1. SnSi2O6 (C2): PET-OMAD-S (machine-learned potential) mean atomic volume 14.2 Å³ per atom
2. paraelectric lithium niobate: PET-OMat-S (machine-learned potential) mean atomic volume 11.1 Å³ per atom [lab value: volume 10.29 Å³/atom (diffraction)]
3. zinc-blende indium antimonide (No. 216), +1% [001] uniaxial strain: CHGNet 0.3.0 (machine-learned potential) mean atomic volume 36.7 Å³ per atom [lab value: unstrained InSb (F-43m): volume 33.98 Å³/atom (diffraction)]
4. Au4BeO6 (No. 166): GGA-PBE mean atomic volume 15.3 Å³ per atom
5. HfWO5 (Pmn21), -1% biaxial strain in the (010) plane: PET-MAD-S 1.6 (machine-learned potential) mean atomic volume 14.0 Å³ per atom
6. B3 aluminum antimonide: GGA-PBE mean atomic volume 30.2 Å³ per atom [lab value: volume 28.86 Å³/atom (diffraction)]
7. Mg3Si (No. 176): GGA-PBEsol mean atomic volume 20.0 Å³ per atom
8. tetragonal copper(I) tetraiodomercurate(II): GFN1-xTB (tight binding) mean atomic volume 33.5 Å³ per atom [lab value: volume 32.45 Å³/atom (diffraction)]
9. C14 Mn2Ta: GGA-PBEsol mean atomic volume 12.7 Å³ per atom [lab value: volume 13.26 Å³/atom (diffraction)]
10. ordered Al0.5Ga0.5N (No. 156): r2SCAN+rVV10 mean atomic volume 10.9 Å³ per atom
11. Nb2TaHfN4 (No. 10), pressure: 10 GPa: DFT-LDA mean atomic volume 10.2 Å³ per atom
12. VLiO2 (No. 166), -2% [0001] uniaxial strain: GGA-PBEsol mean atomic volume 8.1 Å³ per atom